Calculated properties

When TaTiNbW4Cr (#166) (R-3m ordering, 100% unlike pairs) is calculated with MACE-MPA-0 (machine-learned potential), the compression modulus is 249 GPa.
When VHfS2Se2 (#164) is calculated with rev-vdW-DF2, the density of states within about 0.2 eV of the Fermi energy is 0.327 states/eV per atom, the spin polarization near the Fermi level is 45.46 % and the max. atomic spin moment ms is 1.072 Bohr magnetons.
We ran MS-PBEl on SnZrS2Se2 (C2/m) (remark: doubtful: the gap is so narrow that the bands may be crossed or inverted) and found that its computed band gap is 0.1 eV.
When LaScPtFeZn4 (#38) is calculated with r2SCAN meta-GGA, the mass per unit volume is 7.923 g/cm3, the mean nearest-neighbour (NN) spacing is 2.608 angstrom, the cell length a is 7.326 angstrom, the lattice parameter b is 4.098 angstrom, the lattice parameter c is 9.722 angstrom and the average distance from the Fe site to its 9 nearest neighbors is 2.643 angstrom.
We ran DFT (PBEsol) on In2GaAlN4 (#44) (+1% biaxial strain parallel to (001)) and found that its conduction-band effective mass is 0.12 m_e.
When CsRbCu2SbP (#164) is calculated with PET-OMat-S (machine-learned potential), the G_VRH is 6.82 GPa, the aggregate Young's modulus Y (VRH) is 19.05 GPa, the second-order elastic constant C11 is 59.00 GPa, the second-order elastic constant C12 is 55.50 GPa, the second-order elastic constant C13 is 8.64 GPa and the second-order elastic constant C33 is 40.67 GPa.
We ran PET-MAD-S 1.6 (machine-learned potential) on CsKIn2Pb2 (#99) (remark: without LO-TO splitting) and found that its highest optical phonon frequency at Γ is 134 cm⁻¹.
We ran SevenNet-0 (machine-learned potential) on CdSn3S3Se (#160) (remark: without LO-TO splitting) and found that its highest optical phonon frequency at Γ is 226 cm⁻¹.
We ran r2SCAN meta-GGA on Sr2Mn4Si3Ge (Amm2) (at 2 GPa) (remark: doubtful: the run may have ended in a false, metastable or unconverged electronic or spin state) and found that its magnetization M is 1.0 μB per atom.
We ran r2SCAN+D3(BJ) on 4Hb-TaSe2 (#194) (uniaxial strain ε = -1.6% along [11-20]) and found that its mean atomic volume is 22 Å^3/atom. When unstrained TaSe2 (P63/mmc) is measured, the volume is 21.67 Å³/atom (diffraction).
We ran r2SCAN meta-GGA on La2NiO4 (#139) (uniaxial strain ∥ [001]: +4.5%, transverse dimensions constant) (remark: not the ground state) and found that its mean nearest-neighbour (NN) spacing is 2.189 angstrom, its minimum first-shell distance around Ni is 1.942 angstrom and its longest center-to-vertex distance in the Ni coordination polyhedron is 1.942 angstrom.
We ran r2SCAN meta-GGA on CsInZnSe2 (#67) (remark: doubtful) and found that its conduction-band effective mass is 0.22 m_e.
When TiRh2Ga (#225) is calculated with DFT (PBEsol), the mean atomic volume is 14 Å^3/atom.
We ran r2SCAN meta-GGA on Cs2TlCl5 (#107) (uniaxial strain ε = -1.5% along [110]) and found that its conduction-band effective mass is 0.68 m_e.
We ran vdW-DF-cx on O (#136) and found that its mean atomic volume is 17 Å^3/atom.
When C16H10ZnN4O2 (#2) (at p = 1 GPa) is calculated with LAK, the hole effective mass (harmonic mean over directions) is 1.971 m_e.
We ran SevenNet-0 (machine-learned potential) on Ni2SSe (#115) and found that its mean atomic volume is 17 Å^3/atom.
When HfZr2TiTe8 (#10) (at p = 8 GPa) is calculated with rev-vdW-DF2, the density of states within about 0.4 eV of the Fermi energy is 0.373 states/eV per atom.
We ran BEEF-vdW on Hf2PdNi3Al2 (#156) (uniaxial strain ε = -1% along [11-20]) and found that its density of states within about 0.2 eV of the Fermi energy is 0.600 states/eV per atom.
When Pt2Cu4Al9 (#164) is calculated with SevenNet-0 (machine-learned potential), the G_VRH is 23.88 GPa, the aggregate Young's modulus Y (VRH) is 67.09 GPa, the second-order elastic constant C11 is 152.2 GPa, the second-order elastic constant C12 is 104.0 GPa, the second-order elastic constant C13 is 90.47 GPa and the second-order elastic constant C33 is 187.2 GPa.
When Hf2Pt2GaBi (Pmm2) is calculated with LC-ωPBE (remark: doubtful: it includes the strain energy of another functional's geometry), the energy relative to the I-42d ordering is -4.196 meV per atom.
When AuCu3-type LaSn3 is calculated with HSE06 hybrid DFT, the density of states within about 0.2 eV of the Fermi energy is 0.488 states/eV per atom and the mean Fermi velocity ⟨vF⟩ is 6.792 10⁵ m/s.
We ran DFT (PBEsol) on Y4PdPtN4 (#65) and found that its density of states within about 0.2 eV of the Fermi energy is 0.102 states/eV per atom.
When ZrHfSiGe (Pmmm) is calculated with r2SCAN meta-GGA, the mean atomic volume is 18 Å^3/atom.